First-principles data

SrMgB8 in Pmn21, orthorhombic | DFT-r2SCAN (remark: doubtful: it includes the strain energy of another functional's geometry) | formation enthalpy: -0.2 eV/atom
GeC in R3m, rhombohedral | PET-MAD-S 1.6 (machine-learned potential) | formation enthalpy: 0.3 eV/atom
CoIrGeSi in Pmn21 | DFT (LDA) | formation enthalpy: -0.5 eV/atom
NbNi3 in Pmmn | DFT-r2SCAN | formation enthalpy: -0.3 eV/atom; vs experiment: formation enthalpy -127.2 kJ/mol (powder, calorimetry)
Hf2Ti3N5 in I4/mmm, tetragonal | MACE-MPA-0 (machine-learned potential) | formation enthalpy: -1.8 eV/atom
CaLa4CdSe8 in I-4, tetragonal | DFT-PBE | formation enthalpy: -1.8 eV/atom
SrVGeO5 in C2/c, monoclinic | PBE+U | formation enthalpy: -2.7 eV/atom
L10 NiFe in P4/mmm | DFT-PBE | formation enthalpy: -0.1 eV/atom
Pb3SnTi2O9 in Cmm2, orthorhombic | DFT-PBEsol | formation enthalpy: -2.1 eV/atom
Mg2CdBiCl3 in P4/mmm, tetragonal | DFT-PBE | formation enthalpy: -0.9 eV/atom
LiAuRe2O8 in I-4 | DFT-PBE (remark: doubtful: it includes the strain energy of another functional's geometry) | formation enthalpy: -1.4 eV/atom
WPI in P-6m2, hexagonal | rev-vdW-DF2 | formation enthalpy: 0.2 eV/atom
AuGaNI in R3m | DFT (LDA) (remark: doubtful: it relaxed to a cell whose proportions differ from the given one's by over 8%) | formation enthalpy: 0.0 eV/atom
TiMoNi2Si2 in Pmc21 | DFT-r2SCAN (remark: doubtful: it includes the strain energy of another functional's geometry) | formation enthalpy: -0.7 eV/atom
ZnSnN2 in R3m, rhombohedral | PET-OMAD-S (machine-learned potential) | formation enthalpy: 0.0 eV/atom
Ta5WC2N4 in Cm, monoclinic | DFT-r2SCAN (remark: doubtful: it includes the strain energy of another functional's geometry) | formation enthalpy: -1.0 eV/atom